Simulation summary

Task: estimate the DFT (PBEsol) result for ordered In₀.₅Ga₀.₅As (Cm).
Answer: volume 25 Å³ per atom

Task: estimate the r2SCAN meta-GGA result for CuCdInO3 (P3m1).
Answer: volume 12 Å³ per atom

Task: estimate the DFT (PBEsol) result for lutetium trifluoride (P-3m1).
Answer: volume 14 Å³ per atom

Task: estimate the DFT (PBE) result for Fe3Co5 (Pmm2).
Answer: volume 11 Å³ per atom

Task: estimate the DFT (PBEsol) result for RuFe3Si4 (R3).
Answer: volume 11 Å³ per atom

Task: estimate the DFT (PBEsol) result for PtTa₄C₄Sn (P3m1) (at 1.5 GPa).
Answer: volume 15 Å³ per atom

Q: What does PET-MAD-S 1.6 (machine-learned potential) give for W₄BSe (I-4m2)?
A: The volume is 15 Å³ per atom.

Q: What does PET-OMat-S (machine-learned potential) give for La₂BAlO₆ (P4/mmm)?
A: The volume is 10 Å³ per atom.

Measurements on AlPO4 (P-43n) at ambient pressure find a volume of 20.62 Å³/atom (295 K, diffraction).
Q: What does DFT (PBEsol) give for aluminum orthophosphate (P3₁21) (at 15 GPa)?
A: The volume is 10 Å³ per atom.

Q: What does DFT-LDA give for ordered Ge₀.₁₂₅Si₀.₈₇₅ (R3m) (+1% (0001) biaxial strain)?
A: The volume is 20 Å³ per atom.

In the lab, MgCu2O3 (Pmmn) shows a volume of 9.94 Å³/atom (diffraction).
Q: What does DFT (PBE) give for MgCu₂O₃ (Cmc2₁)?
A: The volume is 12 Å³ per atom.

Task: estimate the revPBE+D3(BJ) result for CsPbSnI₅ (Fmmm) (uniaxially strained by +1% along [010]).
Answer: volume 41 Å³ per atom